First-principles data

Calculations on Ti2NbRu (Fm-3m) with r2SCAN yield an E_f of -0.27 eV atom⁻¹.

With r2SCAN, we obtain for Sc5NiSi2 (Ama2) an E_f of -0.60 eV atom⁻¹.

Calculations on K3NaBe2F8 (P-3m1) with PBE yield an E_f of -3.06 eV atom⁻¹.

Calculations on NiMn2O4 (Fd-3m) with r2SCAN yield an E_f of -1.74 eV atom⁻¹.

With HSE06, we obtain for disodium disulfate (Fmm2) an E_f of -1.62 eV atom⁻¹. When Na2S2O7 (P-1) is measured, the formation enthalpy is -1925.1 kJ/mol (298 K).

Calculations on RbAg2VS4 (P-42m) with PBE yield an E_f of -0.68 eV atom⁻¹.

Calculations on Li2CaCoO4 (I-42m) with r2SCAN yield an E_f of -2.02 eV atom⁻¹.

With PBE, we obtain for LaRh2P2 (I4/mmm) an E_f of -1.09 eV atom⁻¹.

Calculations on La6AsTe2 (P-62m) with PBE yield an E_f of -0.99 eV atom⁻¹.

Calculations on Li3CuH5 (P4/mbm) with r2SCAN yield an E_f of -0.19 eV atom⁻¹.

Calculations on LiBa4AsSe3 (P3m1) with r2SCAN yield an E_f of -1.97 eV atom⁻¹.

Calculations on molybdenum(IV) telluride (R-3m) with r2SCAN+rVV10 yield an E_f of -0.30 eV atom⁻¹. As measured, MoTe2 (P21/m) has a formation enthalpy of -84 kJ/mol (powder, 298.15 K, quoted from O'Hare and Hope).